Computed values

We ran DFT (PBE) on tetragonal Sr2TiSnO6(100) [I4/m] (8.4 Å film) and found that its conduction band minimum below the vacuum level is 3.73 eV.
We ran DFT-LDA on a neutral Se vacancy (site 3 of 3) in WMoSSe3 [P3m1] (24-atom cell, from the pure elements) (remark: doubtful: it includes the strain energy of another functional's geometry) and found that its formation enthalpy is 3.41 eV.
When monoclinic Ga2Al2GeO8(001) [C2/m] (7.6 Å film) is calculated with r²SCAN+D3(BJ), the ionization potential (IP) is 6.98 eV.
When the (001) surface of rutile (TiO2) (8.8 Å film) is calculated with DFT (PBEsol), the conduction band minimum below the vacuum level is 3.88 eV. Measurements on TiO2 (rutile, P42/mnm) find an electron affinity of 3.9 eV (approximate).
When trigonal Al2BAs3(11-20) [P3m1] (9.5 Å film) is calculated with HSE06@PBE, the ionization potential (IP) is 5.35 eV.
We ran PW91 on CaF2-type PtGa2 (remark: doubtful) and found that its near-Fermi-level density of states (DOS, window half-width ≈ 0.4 eV) is 0.445 states/eV per atom.
We ran DFT (PBE) on trigonal SrAl2Si2(11-20) [P-3m1] (4.2 Å film) and found that its ionization potential (IP) is 4.06 eV.
When tetragonal ScInN2(110) [P4/mmm] (9.1 Å film) is calculated with r2SCAN meta-GGA, the computed E_gap is 0.42 eV.
When orthorhombic TaWMoSi6 [Fmm2] is calculated with r2SCAN meta-GGA, the volume is 13.8 Å³/atom.
We ran DFT (PBE) on cubic SnSe2(001) [Fd-3m] (8.3 Å film) and found that its conduction band minimum below the vacuum level is 5.28 eV. Measurements on SnSe2 (P-3m1) find an electron affinity of 5.18 eV (n-type).
We ran DFT (PBEsol) on GeSiO4 [Pc] and found that its volume is 15.3 Å³/atom.
We ran r2SCAN meta-GGA on Mo substituting for Ti (site 3 of 3) in HfTi3Si3Ge [Pm] (1 in 12) and found that its energy of substitution is 1.35 eV.
We ran DFT (PBEsol) on BaPbS2 [P21/c] and found that its computed E_gap is 1.53 eV.
When the neutral point defect As_I in rhombohedral Cd2AsI [R3m] (28-atom cell) is calculated with DFT (PBEsol), the average outward relaxation of the first-neighbor shell around the defect is -0.498 angstrom and the maximum displacement of a host atom from its unrelaxed position is 0.579 angstrom.
When Sn substituting for Sb (site 1 of 3) in a sheet of BiSb3Se6 (1 in 6) is calculated with HSE06 hybrid DFT (remark: doubtful), the total spin magnetic moment of the cell is 0.500 μ_B and the largest atomic spin magnetic moment is 0.105 μ_B.
We ran DFT (PBE) on cubic Hf3NbN4 [Pm-3m] and found that its near-Fermi-level density of states (DOS, window half-width ≈ 0.4 eV) is 0.370 states/eV per atom.
We ran DFT (PBEsol) on cubic PtCdPb [F-43m] and found that its formation energy per atom is -0.20 eV/atom.
We ran r2SCAN meta-GGA on trigonal SnGe3 [P3m1] and found that its cell length a is 4.162 angstrom and its unit-cell parameter c is 6.883 angstrom.
When rhombohedral In3Ga2P2As3 [R3m] is calculated with DFT (PBE), the volume is 26.0 Å³/atom.
We ran PET-MAD-S 1.6 (machine-learned potential) on trigonal SnGe2SeTe2(11-20) [P3m1] (4.2 Å film) and found that its surface energy γ is 0.22 J m⁻².
We ran DFT (PBEsol) on cubic Zn4SO3 [P-43m] (remark: doubtful: it includes the strain energy of another functional's geometry) and found that its ZnO–ZnS mixing energy (F-43m endmembers as reference) is 76.56 meV/atom.
When rhombohedral LiNbS3 [R-3] is calculated with DFT (PBEsol), the softest optical mode frequency at q = 0 (negative if unstable) is 100.0 cm⁻¹.
When a 2D sheet of tetragonal FeS [P4/nmm] (1 layer) is calculated with PBE+D3(BJ), the energy of cleavage is 0.49 J m⁻².
We ran HSE06@PBE on a 2D sheet of 4H-PbI2 (3 layers) and found that its computed smallest direct gap is 2.977 eV. In experiments on PbI2 (P63mc), the optical gap is 2.58 eV (nanostructure, 3 layers, 3 nm, 4 K, exciton photoluminescence peak wavelength).